Computed values

According to PBEsol, rhombohedral AlGaInS$_{6}$Sc (R3) has a calculated band gap E$_{g}$ of 1.6 eV.
According to r2SCANh+D4, hexagonal lanthana ((0001) biaxial strain, ε$_{∥}$ = +3%, ε$_{⊥}$ = 0) has a calculated band gap E$_{g}$ of 4.8 eV. When unstrained La2O3 (P-3m1) is measured, the band gap is 6.0 eV (indirect, approximate).
At the PBE level, hexagonal Na$_{2}$S (sodium sulphide) (P6$_{3}$/mmc) shows a V/N of 21 Å^3/atom. In experiments on Na2S (Fm-3m), the volume is 23.39 Å³/atom (diffraction).
According to PET-MAD-S 1.6 (machine-learned potential), CoPd3GeSi3 (Pm) (+2% biaxial strain in the (001) plane) has a V/N of 15 Å^3/atom.
At the r²SCAN level, tetragonal Y$_{2}$O$_{3}$ (yttria) (P4$_{2}$/mcm) (cell parameters taken from Bi$_{2}$O$_{3}$) shows a mean nearest-neighbour distance of 2.270 Å and a mean distance d$_{avg}$ of the 6 nearest atoms from the Y site of 2.332 Å.
At the vdW-DF-cx level, T-La2CuO4 (I4/mmm) shows a V/N of 13 Å^3/atom. In the lab, La2CuO4 (Cmce) shows a volume of 13.63 Å³/atom (diffraction).
At the HSE06@PBE level, tetragonal Al$_{2}$GaInN$_{4}$ (P$\bar{4}$2m) shows a calculated band gap E$_{g}$ of 2.9 eV.
According to r2SCAN+rVV10, rocksalt zirconium nitride (Fm$\bar{3}$m) has a C$_{44}$ of 124.3 GPa, a ν$_{VRH}$ of 0.254, a longitudinal wave speed c$_{L}$ in a polycrystal of 8.128 km/s, a polycrystalline transverse sound velocity of 4.670 km/s and a Debye temperature derived from elastic moduli of 674.4 K. In the lab, ZrN (Fm-3m) shows a C44 of 138 GPa (295 K, neutron scattering), a Poisson's ratio of 0.25 and a Debye temperature of 515 K (calorimetric).